DFT results

At the r2SCAN meta-GGA level, Pd3SnO8 (space group P21/c) shows a ΔE_f of -0.78 eV per atom.
At the r2SCAN meta-GGA level, intermetallic TiW2Os (space group F-43m, #216) shows a ΔE_f of -0.26 eV per atom.
At the DFT (PBEsol) level, TiWC2 (titanium tungsten carbide) (space group P63/mmc, #194) shows a ΔE_f of -0.60 eV per atom.
At the r2SCAN meta-GGA level, Nb15Si4N21 (space group P-6m2, #187) shows a ΔE_f of -1.28 eV per atom.
At the r2SCAN+rVV10 level, Ga3N2O2F11 (space group P21/c) shows a ΔE_f of -2.11 eV per atom.
In the lab, MgO (Fm-3m) shows a formation enthalpy of -601.7 kJ/mol (periclase, 298 K, coarse crystals). At the r2SCAN+rVV10 level, MgO (space group Fm-3m) shows a ΔE_f of -3.03 eV per atom.
At the r2SCAN+rVV10 level, Tl3GeTe3 (space group R-3, #148) shows a ΔE_f of -0.27 eV per atom.
At the r2SCAN+rVV10 level, Mo2V2NaKO12 (space group P1, #1) shows a ΔE_f of -2.29 eV per atom.
According to r2SCAN+U, NaCuO2 (sodium copper oxide) (space group P21/c, #14) has a ΔE_f of -1.14 eV per atom.
At the vdW-DF3-opt2 level, NbSe5 (space group Cmcm) shows a ΔE_f of -0.43 eV per atom.
According to r2SCAN+rVV10, Tl2SiTe3 (space group P21/c) has a ΔE_f of -0.26 eV per atom.
According to r2SCAN meta-GGA, Zr2OsPtSb2 (zirconium osmium platinum antimonide) (space group I-42d, #122) has a ΔE_f of -0.93 eV per atom.
When BeCl2 (phase not stated) is measured, the formation enthalpy is -512 kJ/mol (298 K). At the HSE06+D3 level, BeCl2 (space group Cmce) shows a ΔE_f of -1.34 eV per atom.
According to r2SCAN meta-GGA, TmPdSn (space group Pnma) has a ΔE_f of -0.96 eV per atom.
At the DFT (PBEsol) level, K2MgSb (potassium magnesium antimonide) (space group P4/nmm, #129) shows a ΔE_f of -0.41 eV per atom.
At the r2SCAN+rVV10 level, Rb3KTe4 (rubidium potassium telluride) (space group Pbam, #55) shows a ΔE_f of -1.00 eV per atom.
According to r2SCAN meta-GGA, Ta3Be2GaC (tantalum beryllium gallium carbide) (space group Fd-3m, #227) has a ΔE_f of -0.42 eV per atom.
At the r2SCAN meta-GGA level, GeSiAs2 (space group Cm, #8) shows a ΔE_f of -0.05 eV per atom.
According to r2SCAN+U, Mg2Cr2VO14P3 (space group P1, #1) has a ΔE_f of -2.57 eV per atom.
At the r2SCAN meta-GGA level, CdSr2H4F2 (space group I4/mmm, #139) shows a ΔE_f of -1.55 eV per atom.
At the r2SCAN meta-GGA level, Mo2VCa2RbCs2O12 (space group C2/c, #15) shows a ΔE_f of -2.60 eV per atom.
According to r2SCAN meta-GGA, Y2Au6Cd (space group Fmmm) has a ΔE_f of -0.66 eV per atom.
According to r2SCAN meta-GGA, TiCd2Sb (titanium cadmium antimonide) (space group P4/nmm, #129) has a ΔE_f of -0.12 eV per atom.
At the r2SCAN meta-GGA level, ZnMg13K14H16F26 (space group P-42m, #111) shows a ΔE_f of -2.32 eV per atom.
According to r2SCAN meta-GGA, Mn8Cd4Se3S9 (space group P-4m2, #115) has a ΔE_f of -0.99 eV per atom.
At the r2SCAN+rVV10 level, BiS2 (bismuth sulfide) (space group C2/m, #12) shows a ΔE_f of -0.37 eV per atom.
According to r2SCAN meta-GGA, Na2AlNbO5 (sodium aluminum niobium oxide) (space group Cc, #9) has a ΔE_f of -2.75 eV per atom.
In experiments on PtHg4 (Im-3m), the formation enthalpy is -82 kJ/mol (quoted). According to r2SCAN meta-GGA, PtHg4 (space group Im-3m) has a ΔE_f of -0.15 eV per atom.
At the HSE06 hybrid DFT level, GeSi7O16 (space group Cmmm, #65) shows a ΔE_f of -2.61 eV per atom.
At the r2SCAN meta-GGA level, Sc4SeS3 (space group Cmmm) shows a ΔE_f of -2.04 eV per atom.
Experimentally, CaMnO3 (Pnma) has a formation enthalpy of -1238 kJ/mol, or -2.566 eV/atom (powder). According to r2SCAN+U, CaMnO3 (calcium manganese oxide) (space group R-3, #148) has a ΔE_f of -2.50 eV per atom.
According to HSE06 hybrid DFT, Ir2SiS3 (space group P21, #4) has a ΔE_f of -0.66 eV per atom.